monoclinic Pb2SnSrTe4 [P2/m] was studied in optPBE-vdW, where its calculated VBM–CBM gap equals 0.80 eV.
orthorhombic Co5IrTa2 [Amm2] was studied in rev-vdW-DF2, where its calculated VBM–CBM gap equals 0.00 eV.
Within DFT-PBEsol, Ta2V3Mn [R-3m] (on the lattice of Zr2V3Mn) is found to have a calculated VBM–CBM gap of 0.00 eV.
Within B1WC, tetragonal NaPPtS4 [I4/mcm] (external pressure of 1 GPa) is found to have a calculated VBM–CBM gap of 2.48 eV.
Within DFT-HSE06, monoclinic C3Si3Sn2 [Pm] (+1% equibiaxial strain in (100), other strain components zero) is found to have a calculated VBM–CBM gap of 0.00 eV.
orthorhombic Cu2O3Pb [Cmmm] was studied in DFT-r2SCAN, where its calculated VBM–CBM gap equals 0.00 eV.
Experimentally, C2Ce (I4/mmm) has a band gap of 0 eV (CaC2 type, metallic, no gap). tetragonal C2Ce [I4/mmm] was studied in HISS, where its calculated VBM–CBM gap equals 0.00 eV.
Within HISS, Ag2In2SnSb [P-4m2] is found to have a calculated VBM–CBM gap of 0.00 eV.
Within evGW0@PBEsol, trigonal CdCl6PTl [P312] is found to have a calculated VBM–CBM gap of 4.10 eV.
cubic BaInSr [F-43m] was studied in HISS, where its calculated VBM–CBM gap equals 0.00 eV.
Within HSE06+D3(BJ), monoclinic S2Se4Sn3 [Cm] (ε_biax = +0.5% in the (001) plane) is found to have a calculated VBM–CBM gap of 1.47 eV.
Within HSE12s, hexagonal Hf6NiSb2 [P-62m] is found to have a calculated VBM–CBM gap of 0.00 eV.
Within DFT-HSE06, trigonal C2NbSi2W3 [P3m1] is found to have a calculated VBM–CBM gap of 0.00 eV.
rhombohedral FeTi2Zn3 [R-3m] was studied in DFT-r2SCAN, where its calculated VBM–CBM gap equals 0.00 eV.
Experimentally, unstrained CuS2Sb (Pnma) has a band gap of 1.5 eV. chalcostibite CuS2Sb [Pnma] (ε_biax = -2.4% in the (001) plane) was studied in DFT-HSE06, where its calculated VBM–CBM gap equals 1.84 eV.
tetragonal Co2FePd5 [I4/mmm] was studied in HSEsol, where its calculated VBM–CBM gap equals 0.00 eV.
As measured, unstrained BeTe (zinc blende, F-43m) has a band gap of 2.8 eV (300 K, indirect, optical reflection). Within N12-SX, wurtzite BeTe (+2.4% equibiaxial strain in (0001), other strain components zero) is found to have a calculated VBM–CBM gap of 2.95 eV.
Within DFT-PBEsol, Gd3GaO [P-4m2] is found to have a calculated VBM–CBM gap of 0.00 eV.
When GaP0.75As0.25 (alloy, F-43m) is measured, the band gap is 2.12 eV (300 K, indirect, single-crystal epitaxial film, optical measurement). Within DFT-HSE06, trigonal ordered GaP0.75As0.25 [P3m1] (+1% equibiaxial strain in (11-20), other strain components zero) is found to have a calculated VBM–CBM gap of 1.77 eV.
Ba4Te3O [Pm-3m] was studied in DFT-r2SCAN, where its calculated VBM–CBM gap equals 1.26 eV.
monoclinic Al2BrCuS3 [Cm] was studied in DFT-HSE06, where its calculated VBM–CBM gap equals 3.08 eV.
When MgTe (F-43m) is measured, the band gap is 3.4 eV (zincblende, direct, low temperature). Within revPBE0, zinc blende MgTe is found to have a calculated VBM–CBM gap of 4.01 eV.
NbMn [Pm-3m] was studied in vdW-DF, where its calculated VBM–CBM gap equals 0.00 eV.
LaSO3Cl [P21/m] was studied in DFT-HSE06, where its calculated VBM–CBM gap equals 6.26 eV.
Si3GeO8 [C2] was studied in M05-2X, where its calculated VBM–CBM gap equals 10.21 eV.
Within DFT-PBEsol, orthorhombic ordered Cd0.25Mg0.75Se [Pmm2] is found to have a calculated VBM–CBM gap of 1.85 eV.
Experiment gives unstrained Fe3Si (Fm-3m) a band gap of 0 eV (metallic, no gap). Within LDA (VWN), Fe3Si [Fm-3m] (-2.4% uniaxial strain along [001], other dimensions held) is found to have a calculated VBM–CBM gap of 0.00 eV.
Within DFT-r2SCAN, orthorhombic NbRh4Sn2V [Cmmm] (remark: not the ground state) is found to have a calculated VBM–CBM gap of 0.00 eV.
Experiment gives unstrained CuInO3SSr2 (P4/nmm) a band gap of 2.29 eV (powder, diffuse reflectance). tetragonal CuInO3SSr2 [P4/nmm] (ε_biax = +1.6% in the (001) plane) was studied in DFT-PBEsol, where its calculated VBM–CBM gap equals 0.71 eV.
monoclinic Ba2BrN2 [C2/c] (-2.4% [100] uniaxial strain) was studied in DFT-HSE06, where its calculated VBM–CBM gap equals 0.00 eV.
Within DFT-HSE06, hexagonal Pt2RhZn3Zr3 [P-62m] is found to have a calculated VBM–CBM gap of 0.00 eV.
Within r2SCAN-L, tetragonal Al2FeMn [P4/mmm] is found to have a calculated VBM–CBM gap of 0.00 eV.